## hcp thallium metal(11-20) surface, film 10.3 angstroms in thickness
WC results
remark: doubtful: it includes the strain energy of another functional's geometry
surface energy: 0.43 J/m^2
experimental value: Tl (phase not stated): mean surface energy = 0.562 J/m² (525 to 559 K)

## palladium(001) surface [Fm-3m], film 15.5 angstroms in thickness
rVV10 results
remark: doubtful: it includes the strain energy of another functional's geometry
surface energy: 1.72 J/m^2
experimental value: Pd (fcc, Fm-3m): mean surface energy = 2.1 J/m²

## WMo3N4 [P-3m1], neutral Mo vacancy (site 2 of 2), 32-atom cell
GGA-PBE results
mean density of states in a window of roughly ±0.4 eV centred on EF: 0.395 states/eV per atom

## rock salt lithium hydride, nickel at the lithium position (Ni_{Li}), dopant: Ni, 12.5%
AM05 results
remark: doubtful: the moment doesn't fit the electron count, so bands are partly filled on this k-mesh
cell spin magnetic moment: 0.632 Bohr magnetons
maximum local spin moment: 0.410 Bohr magnetons

## GaAl4P5 [Imm2], (100) surface, 7.8 Å film
r²SCAN results
theoretical E_gap: 1.76 eV

## L12 PtFe3 [Pm-3m]
MACE-MPA-0 (machine-learned potential) results
volume per atom: 13.1 Å³/atom
experimental value: volume = 12.97 Å³/atom (diffraction)

## AlRu3(010) surface [Immm], film 8.6 angstroms in thickness
GGA-PBEsol results
mean density of states in a window of roughly ±0.2 eV centred on EF: 1.085 states/eV per atom

## hcp hafnium metal(10-10) surface, film 11.1 angstroms in thickness
GGA-PBE results
mean density of states in a window of roughly ±0.2 eV centred on EF: 1.290 states/eV per atom

## Ga4Al2As5P [P1]
GFN1-xTB (tight binding) results
vL (polycrystal): 4.787 km s⁻¹
shear sound speed (polycrystalline): 2.653 km s⁻¹
Debye temperature (elastic): 309.8 K

## B2NP(11-20) surface [P3m1], film 8.6 angstroms in thickness
HSE06@PBE results
theoretical E_gap: 1.64 eV

## germanium monotelluride(001) surface [Pnma], film 4.3 angstroms in thickness
GGA-PBEsol results
conduction band minimum below the vacuum level: 4.04 eV
experimental value: GeTe (R3m): electron affinity = 4.2 eV (2e+20 carriers per cm³, from Al-Al2O3-GeTe junction, tunnelling)

## monoclinic cobalt monogermanide(110) surface, film 10.6 angstroms in thickness
DFT-LDA results
theoretical E_gap: 0.00 eV
experimental value: bulk CoGe (P213): band gap = 0 eV (metallic, no gap)

## Ta3WMo2 [Amm2], (010) surface, 9.6 Å film
GGA-PBEsol results
surface energy: 3.63 J/m^2

## YNi4B [P6/mmm]
GGA-PBEsol results
mean density of states in a window of roughly ±0.4 eV centred on EF: 0.558 states/eV per atom

## BaHgPb [C2/m], (001) surface, 18.3 Å film
r²SCAN+rVV10 results
workfunction: 2.88 eV

## Nb2CN [Imm2], neutral antisite nitrogen on the carbon sublattice (N_{C}), supercell size: 32 atoms
r²SCAN results
mean outward displacement of first-shell atoms from the defect site: 0.002 Å
largest displacement magnitude among host-lattice atoms: 0.013 Å

## Cs2Y2Hg2Se5S [Amm2]
r²SCAN results
electron effective mass: 0.29 m_0

## rutile chromium(IV) oxide(100) surface, film 8.8 angstroms in thickness
GGA-PBEsol results
magnetization M: 0.67 μ_B/atom

## CSi3(11-20) surface [R3m], film 8.3 angstroms in thickness
GGA-PBEsol results
surface energy: 1.04 J/m^2

## AgCoSb2(10-10) surface [P-3m1], film 10.4 angstroms in thickness
DFT-LDA results
mean density of states in a window of roughly ±0.2 eV centred on EF: 0.627 states/eV per atom

## wurtzite CdO [P63mc], (10-10) surface, 12.6 Å film
PBE+D3(BJ) results
VBM depth below vacuum: 5.55 eV

## AuCu3-type Pd3Sc, neutral antisite palladium on the scandium sublattice (Pd_{Sc}), 32-atom simulation cell, Pd-rich chemical potentials
PET-OMat-S (machine-learned potential) results
E_f: -0.11 eV

## FeScLa2O6(11-20) surface [P-6m2], film 7.6 angstroms in thickness
GGA-PBE results
remark: not the ground state
maximum local spin moment: 3.349 Bohr magnetons

## Ge3CSi6 [Cm]
GGA-PBEsol results
mass per unit volume: 3.535 g/cm^3
average nearest-neighbor distance ⟨dNN⟩: 2.200 Å
a-axis length: 12.41 Å
unit cell dimension b: 3.758 Å
unit cell dimension c: 9.218 Å
β (conventional cell): 119.5 deg